- tin hexathiohypodiphosphate (Pc, #7), r2SCAN-optimized structure: r2SCAN0 (remark: it relaxed far from the starting structure) calculated smallest direct gap 3.76 eV
- inverse perovskite barium lithium fluoride: r2SCAN meta-GGA electronic dielectric constant 2.50
- epsilon-tellurium(IV) iodide: DFT-LDA volume 38.1 Å3/atom
- palladium: vdW-DF-cx lattice parameter a 3.885 angstrom; vs lab value: a = 3.89 Å (fcc)
- Sn2ZnSr2OS6 (P-421m, #113): HSEsol calculated band gap 3.14 eV; vs lab value: band gap 3.52 eV (tetragonal)
- wurtzite ZnO (P63mc): r2SCAN meta-GGA cohesive energy per atom 3.79 eV/atom; vs lab value: cohesive energy 728.18 kJ/mol (atomisation enthalpy at 298 K)
- chalcopyrite silver thioaluminate, r2SCAN-optimized structure: HLE17 calculated smallest direct gap 3.05 eV; vs lab value: band gap 3.13 eV (chalcopyrite)
- inverse spinel diiron nickel tetraoxide (Imma, #74): r2SCAN meta-GGA (remark: the highest of several in any direction; with HSE06's ε∞) ωLO(q → 0) 704 1/cm
- rubidium calcium trifluoride (Pm-3m, #221): HSE06+D3 lattice parameter a 4.426 angstrom; vs lab value: a = 4.45 Å (cubic perovskite)
- wurtz-kesterite SnZnLi2Se4: HSE06 hybrid DFT calculated smallest direct gap 2.62 eV; vs lab value: band gap 2.0 eV (monoclinic)
- CsIO3 (R3m): revTPSS calculated smallest direct gap 3.14 eV; vs lab value: band gap 4.2 eV (powder)
- alpha-elemental chromium: r2SCAN, at 300 K with vibrations volume 13.2 Å3/atom; vs lab value: volume 11.99 Å³/atom (diffraction)
- Ir2EuSi2 (I4/mmm, #139): rev-vdW-DF2 E_f -0.97 eV/atom
- Cs2CdGe3Se8 (P212121): DFT (PBE) E_f -0.65 eV/atom
- ThMn12-type titanium dodecaberyllide: LAK C33 310 GPa, C44 139 GPa, C66 125 GPa
- Rb2In2Te6O16 (P-1, #2): vdW-DF3-opt2 volume 17.2 Å3/atom; vs lab value: volume 17.27 Å³/atom (298 K, diffraction)